Within DFT-r2SCAN, SnInNi3S2 in R-3m, no. 166 is found to have a volume of 16 Å³/atom.
ZrPtBa2O6 in Fm-3m, no. 225 was studied in r²SCAN+rVV10, where its energy of formation equals -2.8 eV/atom.
MgCd2Te3 in Imm2 was studied in DFT-HSE06, where its volume equals 35 Å³/atom.
AlCo2Ho2 in Immm, no. 71 was studied in DFT-r2SCAN, where its density equals 8.64 g/cm³, its energy above competing phases equals 4 meV/atom and its states at Fermi level equals 0.71 per eV per atom.
Bi2AgTe4 in R-3m, no. 166 (orbitals: Ag Bi Te) was studied in r²SCAN+rVV10, where its share of Ag s in the states at a free layer's Fermi level equals 0.00 %, its share of Ag d in the states at a free layer's Fermi level equals 7 %, its share of Bi s in the states at a free layer's Fermi level equals 5 %, its share of Bi p in the states at a free layer's Fermi level equals 3 %, its share of Te s in the states at a free layer's Fermi level equals 1 % and its share of Te p in the states at a free layer's Fermi level equals 82 %.
Within r²SCAN+rVV10 with the RPA's correction, a neutral Cd vacancy in CuCd2InSe4 in I-42m is found to have an energy of a vacancy of Cd with the RPA's correction of 2.44 eV.
Co2MnW in Fm-3m, no. 225 was studied in DFT-r2SCAN, where its energy of formation equals -0.1 eV/atom.
A substitutional lithium impurity at the zinc site (Li_Zn) in V7TaAl6Ga3Zn14CuN32 in P1, no. 1 was studied in the study of a defect (r²SCAN, along one configuration coordinate), where its defect's Huang-Rhys factor equals 2.3 and its room-temperature width of the acceptor's emission band equals 0.30 eV.
Within r²SCAN+rVV10, InSCl in F-43m is found to have a binding energy of a hydrogen-like donor of 66.4 meV, an orbital radius of a hydrogen-like donor of 12.2 Å and a static permittivity that screens a point charge of 9.1.
Within DFT-r2SCAN, Ni6CdZnB4 in P6422 is found to have a net moment of 0.0 μB/atom.
Experiment gives ZnSb2O6 (P42/mnm) a band gap of 3.35 eV (powder, UV-vis diffuse reflectance). ordoñezite (zinc antimonate) was studied in DFT-HSE06, where its calculated band gap equals 2.8 eV.
Within DFT-r2SCAN, Ti10C9Sb2 in R-3m, no. 166 is found to have an energy of formation of -0.9 eV/atom.
InTe (indium(II) telluride) in R3m, no. 160 was studied in DFT-r2SCAN, where its net moment equals 0.0 μB/atom.
Within r²SCAN+rVV10, GeSb4Te4 in P-3m1, no. 164 is found to have an energy of formation of -0.1 eV/atom.
Within DFT-r2SCAN, BeGa2GeN4 in Pmn21 is found to have a density of 5.60 g/cm³, an energy above competing phases of 19 meV/atom and a cohesive energy of 4.75 eV/atom.
Within DFT-r2SCAN, CdZnSeS in P222 is found to have a net moment of 0.0 μB/atom.
A substitutional nitrogen impurity at the oxygen site (NO) in CF-type calcium monoaluminate was studied in r²SCAN, against HSE06's band edges, where its defect's donor level, below the conduction-band bottom equals 5.82 eV, its defect's acceptor level, above the valence-band top equals 2.41 eV and its depth of N's deepest level equals 2.41 eV.
Gd2Te2Se in R-3m, no. 166 was studied in DFT-r2SCAN, where its calculated band gap equals 1.3 eV.
Within DFT-r2SCAN, IrGd2O6 in P212121, no. 19 is found to have a net moment of 0.0 μB/atom.
The (0001) surface of Re3Co in R-3m was studied in RPBE, where its adsorption energy of N by RPBE equals -1.13 eV.
Zr2MgO5 in Cmcm, no. 63 was studied in DFT-HSE06, where its energy of formation equals -3.4 eV/atom.
Within DFT-r2SCAN, a neutral niobium vacancy (VNb) in NbBe4NaO7 in P63mc, no. 186 (Nb-rich) is found to have a defect formation energy of 17.3 eV.
Li2MgAl20 in I4mm was studied in DFT-r2SCAN, where its density equals 2.56 g/cm³, its energy above competing phases equals 19 meV/atom, its cohesive energy equals 3.35 eV/atom and its states at Fermi level equals 0.33 per eV per atom.
ZrTe2O8 in C2/c was studied in DFT-HSE06, where its calculated least direct gap equals 3.45 eV and its calculated band gap with spin-orbit coupling equals 3.05 eV.
Within DFT-r2SCAN, V17CaB36 in P6/mmm, no. 191 is found to have a net moment of 0.0 μB/atom.
Within DFT-r2SCAN, ScY2N3 in P-3m1, no. 164 is found to have a density of 5.41 g/cm³, an energy above competing phases of 51 meV/atom and a cohesive energy of 6.42 eV/atom.
Within DFT-r2SCAN, KCuSe2 in P4/mbm is found to have a shear modulus of 13 GPa and a Young's modulus of 34 GPa.
Within RPBE, the ZnY2SbBr (0001) surface in R-3m, no. 166 (slab: large) is found to have an adsorption energy of OH by RPBE of -0.83 eV, an adsorption energy of OOH by RPBE of 3.25 eV and an adsorption energy of OH less that of OOH by RPBE of -4.08 eV.
Within DFT-r2SCAN, La4Sb5 in P-43m, no. 215 (no spin) is found to have a volume of 35 Å³/atom.
Zn3Cd2Se3S2 in Cmc21, no. 36 (start: r²SCAN) was studied in GW (G₀W₀@r²SCAN), where its calculated band gap equals 2.5 eV.
Measurements on PbO (tetragonal alpha-PbO, P4/nmm) find a band gap of 1.9 eV (optical measurement). Within DFT-r2SCAN, PbO (plumbous oxide) in P4/ncc, no. 130 is found to have a calculated band gap of 2.2 eV.
Within DFT (LDA), the Ni3Co3GeP2 (30-32) surface in P-62m, no. 189 (no spin) is found to have a surface energy of 2.1 J/m2.